| crystal | symmetry | system | theory | result | observed |
|---|---|---|---|---|---|
| cubic SrVO₃ | - | - | DFT (PBE) | enthalpy of formation -2.75 eV atom⁻¹ | - |
| NaAg₂ | Fd3̄m, No. 227 | - | MACE-MPA-0 (machine-learned potential) | volume 22.0 A^3/atom | volume = 20.72 Å³/atom (diffraction) |
| CdSe | P-6m2 | - | PBE+D4 | volume 23.8 A^3/atom | CdSe (P63mc): volume = 28.05 Å³/atom (diffraction) |
| rutile MnO₂ | - | -1% isotropic strain within the (001) plane | LDA+U | magnetic moment 0.00 Bohr magnetons per atom | - |
| CaCdO₂ | P4/mmm, No. 123 | - | MACE-MPA-0 (machine-learned potential) | maximum phonon frequency at Γ (simulation cell) 370.4 cm⁻¹ | - |
| ZrGeSi2O8 | C2/m | - | r2SCAN meta-GGA | electron band mass 1.10 m_e | - |
| TaPtS4 | P2/m | - | DFT-LDA | density of states within about 0.2 eV of the Fermi energy 0.566 states/eV per atom | - |
| BaNi₂As₂ | C2/m, No. 12 | - | DFT (PBE) | density of states within about 0.2 eV of the Fermi energy 0.755 states/eV per atom | - |
| Mg₂CdBeS₄ | Cm, No. 8 | - | DFT (PBEsol) | bulk modulus 64 GPa | - |
| MnFe2Pd3 | P2/m | on the lattice of MnFe2Ni3 | DFT (PBE) | magnetic moment 1.56 Bohr magnetons per atom | - |
| PtCu₂Al₃ | Fmm2, No. 42 | - | r2SCAN meta-GGA | enthalpy of formation -0.34 eV atom⁻¹ | - |
| La₂O₃ | P3̄m1, No. 164 | - | r²SCAN+D4 | lowest Γ-point phonon frequency excluding acoustic modes (imaginary reported as negative) 103.6 cm⁻¹ | - |